KLiBe2Cl6 [R-3] was studied in r2SCAN+rVV10, where its main component Vzz of the EFG tensor at K equals -0.52 ×10²¹ V/m², its ηQ(K) equals 0.00, its K NQCC (absolute value) equals 0.759 MHz, its max. NQR freq. (K) equals 0.379 MHz, its main component Vzz of the EFG tensor at Li equals 0.00 ×10²¹ V/m² and its main component Vzz of the EFG tensor at Be equals 0.98 ×10²¹ V/m².

Within r²SCAN, CrRh6Ir2 [C2/m] is found to have a N(EF) including spin-orbit coupling of 1.08 per eV per atom and a cohesive energy with SOC of 5.38 eV per atom.

Within r2SCAN+rVV10, Ge2AsTe3 [Immm] is found to have a plasma energy of 6.23 eV, a root mean square (RMS) electron velocity on the Fermi surface of 8.90 ×10⁵ m/s, a ρλ of 12.5 ×10⁻¹⁶ Ω m², an ωp,min of 5.89 eV, a largest principal plasma frequency of 6.66 eV and a resistivity–mean free path product along the best axis of 10.4 ×10⁻¹⁶ Ω m².

Within r2SCAN+rVV10, K2Ta3Cl9 [C2/m] is found to have a volume per atom of 24.7 Å³/atom. Experiment gives it a volume of 25.31 Å³/atom (293 K, diffraction).

Within HSE06, Ca2P6O17 [P21] is found to have a calculated direct gap Eg^dir of 7.42 eV and a calculated fundamental gap including spin–orbit effects of 7.39 eV.

Within r²SCAN, BaPdF5 [C2/c] is found to have a calculated direct gap Eg^dir of 1.27 eV.

La5Cu2Ge [I4/mcm] was studied in r²SCAN, where its B0 equals 45 GPa.

Within r²SCAN, SrPt3Rh4O12 [Im-3] is found to have a CIELAB lightness L* of 66, an a* of -9, a CIELAB b* of -1 and a metric chroma C*ab of 9.

Within r²SCAN, Li3Pb [Fm-3m] is found to have a rigidity modulus of 17.3 GPa, an E-modulus of 42.8 GPa, a ν of 0.24, a mass density of 5.12 g cm⁻³, an incompressibility K of 27.4 GPa and an AU of 4.6. Experiment gives Li3Pb (Fm-3m) a density of 5.06 g/cm³ (β-Li3Bi type, X-ray density, X-ray diffraction).

Within r²SCAN, V2FeCoIr2Al2 [P-4m2] is found to have a plasma energy of 2.89 eV, a root mean square (RMS) electron velocity on the Fermi surface of 2.83 ×10⁵ m/s, a ρλ of 17.6 ×10⁻¹⁶ Ω m², an ωp,min of 2.85 eV, a largest principal plasma frequency of 2.97 eV and a resistivity–mean free path product along the best axis of 16.8 ×10⁻¹⁶ Ω m².

Within r2SCAN+rVV10, C13H10CuN2O6 [P-1] is found to have a magnetic polarization J of 0.040 T.

Within r²SCAN, Sc4MgRh2Pd [R-3m] is found to have a stiffness coefficient c11 of 163 GPa, a stiffness coefficient c12 of 86.5 GPa, a stiffness coefficient c13 of 83.2 GPa, a stiffness coefficient c33 of 160 GPa, a stiffness coefficient c44 of 38.4 GPa and a stiffness coefficient c14 of -1.3 GPa.